Benchmark for K5Na(S2O6)2Cl2 (P4/mnc)

Volume. Calculations give 17.45 Å³/atom with r2SCAN. Measurements give 17.61 Å³/atom (diffraction).